| formula | space group | method | remark | incompressibility [GPa] | experiment |
|---|---|---|---|---|---|
| NiAgAl2 | R3m | PET-OMat-S (machine-learned potential) | - | 104 | - |
| TaVS8 | P422 | PET-OMat-S (machine-learned potential) | - | 66 | - |
| In3GaSe4 | P3m1 | PBE+D3(BJ) | - | 27 | - |
| Cd5ZnS5Se | P3m1 | PET-OMAD-S (machine-learned potential) | - | 60 | - |
| MnTe | P63/mmc | PET-OMat-S (machine-learned potential) | doubtful: it relaxed to a cell whose proportions differ from the given one's by over 8% | 50 | MnTe (F-43m): bulk modulus 37 GPa (film, from Brillouin-scattering elastic constants) |
| CaScGa8 | C2/m | PET-OMat-S (machine-learned potential) | - | 57 | - |
| zinc blende HgSe | F-43m | AM05 | - | 48 | bulk modulus 48.3 GPa |
| YSc2Ga2N5 | R-3m | MACE-MPA-0 (machine-learned potential) | - | 182 | - |
| CoAgAl2 | P4/mmm | PBEsol | - | 138 | - |
| Pb2HfNbO6 | P4/mmm | PBE | - | 170 | - |
| KSn2AsBr2 | P-6m2 | PBE | - | 28 | - |
| Cd4SSeTe2 | P3m1 | MACE-MPA-0 (machine-learned potential) | - | 37 | - |
| ordered CdTe0.5S0.5 | P4/mmm | r2SCAN | - | 65 | - |
| wurtzite SiGe | P63mc | PBE | - | 75 | - |
| ReMoO6 | P4mm | r2SCAN | - | 194 | - |
| HfV3N4 | Pm-3m | PET-OMAD-S (machine-learned potential) | - | 328 | - |
| VNbC2 | Imma | PET-OMAD-S (machine-learned potential) | - | 285 | - |
| Co6Ag | P-3m1 | EAM (force field) | - | 163 | - |
| Ac2ZnSn | Fm-3m | PET-OMat-S (machine-learned potential) | - | 42 | - |
| CoNi3Ge2Si2 | Pm | SevenNet-l3i5 (machine-learned potential) | - | 160 | - |
| Cu2InGaO4 | P-6m2 | r2SCAN+D4 | - | 156 | - |
| MgGeO3 | R32 | PBE | - | 171 | MgGeO3 (R-3): bulk modulus 180 GPa (single crystal, high-pressure single-crystal X-ray diffraction) |
| Ta4WC5 | C2/m | PET-OMAD-S (machine-learned potential) | - | 313 | - |
| Mn3ZnTe4 | P-43m | PET-OMat-S (machine-learned potential) | - | 41 | - |
| Cd3Tl | R-3m | MACE-MPA-0 (machine-learned potential) | - | 27 | - |
| Pb3HgTe4 | R-3m | GFN1-xTB (tight binding) | - | 88 | - |
| MoSi2-type Ti2Zn | - | PBE | - | 112 | - |
| L12 Fe3Ge | - | MACE-MPA-0 (machine-learned potential) | - | 170 | - |
| ZrVO4 | Pmc21 | PET-OMat-S (machine-learned potential) | - | 63 | - |
| lonsdaleite Ge | - | PET-OMat-S (machine-learned potential) | - | 52 | Ge (diamond, Fd-3m): bulk modulus 77.2 GPa (298 K) |
| Hf3VN4 | Pm-3m | PBEsol | doubtful | 296 | - |
| TiS2 | P-3m1 | PBE+D3(BJ) | - | 46 | bulk modulus 45.9 GPa (by x-ray diffraction under pressure) |